tetragonal CaOsPtSi₂ (I4̄m2)
functional: HSE12
volume: 17 A^3/atom

TaPd2Al (P4/mmm)
functional: DFT (LDA)
volume: 15 A^3/atom

cubic ReO₃
functional: r2SCAN+D3(BJ)-ATM
volume: 13 A^3/atom
measured: volume = 13.02 Å³/atom (diffraction)

cubic LiScAuGa (F4̄3m)
functional: MS2
volume: 16 A^3/atom

MoSe3 (Imma)
functional: DFT (r2SCAN)
volume: 23 A^3/atom

InAl4P4As (R3m)
functional: PET-OMat-S (machine-learned potential)
volume: 22 A^3/atom

monoclinic NaS (C2/m)
functional: hybrid DFT (HSE06)
volume: 21 A^3/atom
measured: NaS (R-3m): volume = 26.23 Å³/atom (diffraction)

TiIrZnAl (F-43m), -2% uniaxial strain along [111]
functional: DFT-PBEsol
volume: 14 A^3/atom

YGeNO2 (Imma)
functional: DFT-PBEsol
volume: 11 A^3/atom

NaRhF6 (R-3)
functional: SevenNet-0 (machine-learned potential)
remark: doubtful: it relaxed to a cell whose proportions differ from the given one's by over 8%
volume: 16 A^3/atom

TiN, +2% biaxial strain in the (111) plane
functional: DFT-PBEsol
volume: 10 A^3/atom
measured: unstrained TiN (Fm-3m): volume = 9.49 Å³/atom (diffraction)

alpha-cristobalite SiO2 (P41212), +2% biaxial strain in the (100) plane
functional: PET-OMat-S (machine-learned potential)
remark: doubtful
volume: 16 A^3/atom
measured: unstrained SiO2 (P41212): volume = 14.40 Å³/atom (338 K, diffraction)